Simulation summary

Compound  Symmetry  Case  Method  Remark  Result  experiment
HfZrZnGa  I-4m2  -  MS-B86bl  -  density of states N(E) averaged over approximately EF ± 0.2 eV 0.685 states/eV per atom; average band velocity magnitude at EF 3.971 10⁵ m/s  -
rhombohedral rubidium hexafluoroiridate(V)  R-3m  -  PET-OMat-S (machine-learned potential)  -  volume 17.7 A^3/atom  -
tetragonal NbO4Sr2  I4/mmm  -  SCAN+rVV10  -  E_form -3.15 eV/atom  -
monoclinic BiSb3Te6  Pm  -  r2SCAN+D3(BJ)  -  volume 33.4 A^3/atom  -
triclinic ordered AlSeBr0.25Cl0.25I0.5  P1  -  SG4  doubtful  hole conductivity effective mass (directional harmonic mean) 0.682 m_0  -
rhombohedral AlC3Nb2Ti  R3m  -  OFR2  doubtful: it includes the strain energy of another functional's geometry  E_form -0.43 eV/atom  -
hexagonal Cu2PdSn2  P-6m2  -  DFT (r2SCAN)  -  volume 18.0 A^3/atom  -
Heusler Co2GeTi  -  +2% biaxial strain in the (110) plane, other dimensions held  vdW-DF-cx  -  density of states N(E) averaged over approximately EF ± 0.2 eV 0.626 states/eV per atom; average band velocity magnitude at EF 2.034 10⁵ m/s; spin polarisation of the electronic states near the Fermi level -7.60 %; maximum spin magnetic moment on a single atom 0.901 μ_B  -
KInSTe  Cc  -  sX-LDA  -  volume 32.3 A^3/atom  -
rhombohedral Al4As3InN2  R3m  -  DFT (r2SCAN)  without LO-TO splitting  top zone-centre optical mode 699 1/cm  -
rhombohedral cesium hexafluoroaurate  R-3  -3% biaxial strain in the (10-10) plane  vdW-DF-C09  -  E(ε) − E(0) 6.340 meV/atom; avg. in-plane stress (+ = tension) -2.230 GPa  -
hexagonal zinc telluride  P63mc  at 2 GPa  DFT (r2SCAN)  -  unit-cell parameter a 4.257 Å; c lattice constant 7.017 Å; calculated density 5.819 g/cm^3; average nearest-neighbor distance ⟨dNN⟩ 2.614 Å; min. Zn–1NN distance 2.614 Å; maximum first-shell bond length around zinc 2.618 Å  ZnTe (F-43m) at ambient pressure: density 5.7 g/cm³ (300 K); ZnTe (hexagonal high-temperature form, P63mc) at ambient pressure: a = 4.31, c = 7.09 Å (high-temperature form, above 430 C)
LiLuS2  I41/amd  -  PET-MAD-S 1.6+D3(BJ) (machine-learned potential)  -  Hill-averaged shear modulus GH 46.45 GPa; Young's modulus (Voigt–Reuss–Hill average) 111.0 GPa; elastic tensor component C11 176.5 GPa; elastic tensor component C12 30.14 GPa; elastic tensor component C13 22.17 GPa; elastic tensor component C33 81.69 GPa  -
BaMnSO  P21/m  -  LDA+U  -  calculated E_gap 1.95 eV  -
trigonal PtSe6Sn2  P-31m  +0.75% biaxial strain in the (0001) plane  rev-vdW-DF2  -  calculated minimum direct band gap 0.343 eV  -
zircon-type lutetium phosphate  -  -  DFT (r2SCAN)  -  elastic tensor component C44 87.74 GPa; Poisson's ratio (Voigt–Reuss–Hill average) 0.293; polycrystalline P-wave velocity 6.432 km s⁻¹; vt (polycrystal) 3.482 km s⁻¹; Debye temperature from elastic constants 512.8 K  C44 84.6 GPa (Brillouin scattering), Poisson's ratio 0.31 (Hill average of elastic constants measured by Brillouin scattering), longitudinal speed of sound 6.396 km/s (single crystal, Hill average of earlier measured single-crystal elastic constants), transverse speed of sound 3.35 km/s (as a Hill average, from the elastic constants), Debye temperature 495 K (as a Hill average, from the elastic constants)
Ag2TeF6  P-31m  -  DFT-PBEsol  doubtful: it relaxed to a cell whose proportions differ from the given one's by over 8%  volume 16.1 A^3/atom  -
tetragonal Hg2In3Na3Te8  P-4  at 1.5 GPa  evGW0@r2SCAN  -  calculated minimum direct band gap 1.597 eV  -
orthorhombic magnesium sulfide  Pmmn  on the lattice of MgSe  M08-HX  -  calculated E_gap 5.52 eV  -
trigonal Mn2O6Zr  P-31m  at 2.5 GPa  hybrid DFT (HSE06)  not the ground state  magnetic moment per atom 0.67 μ_B/atom  -
MoSTe  Cm  +3% uniaxial strain along [010], other dimensions held  PET-OMat-S+D3(BJ) (machine-learned potential)  without LO-TO splitting  top zone-centre optical mode 410 1/cm  -
trigonal As2BaS8Ti  P-3  -  optB88-vdW  -  electron effective mass 1.36 m_0  -
trigonal GaMg6Pd2  P-3m1  -  DFT-PBEsol  without LO-TO splitting  top zone-centre optical mode 306 1/cm  -
triclinic AuBaO4  P-1  -  DFT-PBEsol  doubtful: it relaxed to a cell whose proportions differ from the given one's by over 8%  electron effective mass 1.14 m_0  -
wurtzite aluminum arsenide  P63mc  -  EV93  -  calculated minimum direct band gap 2.135 eV  AlAs (F-43m): smallest direct gap 3.0 eV (300 K)
hexagonal ordered BaZnSi0.5Ge0.5  P-6m2  on the lattice of Ba2Zn2SiSn  MACE-MPA-0 (machine-learned potential)  without LO-TO splitting  top zone-centre optical mode 184 1/cm  -
tetragonal AuMoPt2  P4/mmm  -  DFT (r2SCAN)  -  calculated E_gap 0.00 eV  -
trigonal MoReS3Te  P3m1  at 6 GPa  r2SCAN+D3(BJ)-ATM  -  volume 17.7 A^3/atom  -
tetragonal CoCuRh4Ti6  I4/mmm  -  DFT (LDA)  doubtful: it includes the strain energy of another functional's geometry  E_form -0.57 eV/atom  -
rhombohedral Cd2Mg4S5Se  R3m  -  PBE0  -  lowest zone-centre optic mode frequency (negative when imaginary) 30.44 1/cm  -
tetragonal ordered Sr0.5Ca0.5F2  P4/nmm  2 + 2 superlattice  hybrid DFT (HSE06)  -  calculated E_gap 9.12 eV  -
tetragonal ordered MgSn0.5Ge0.5As2  I-4  -  DFT-PBEsol  -  hole conductivity effective mass (directional harmonic mean) 0.133 m_0; Hill-averaged shear modulus GH 23.06 GPa; Young's modulus (Voigt–Reuss–Hill average) 60.55 GPa; highest Γ-point phonon frequency of the simulation cell 292.4 1/cm; ΔE_mix vs. I-42d MgGeAs2 and I-42d MgSnAs2 3.183 meV/atom; Poisson's ratio (Voigt–Reuss–Hill average) 0.313  -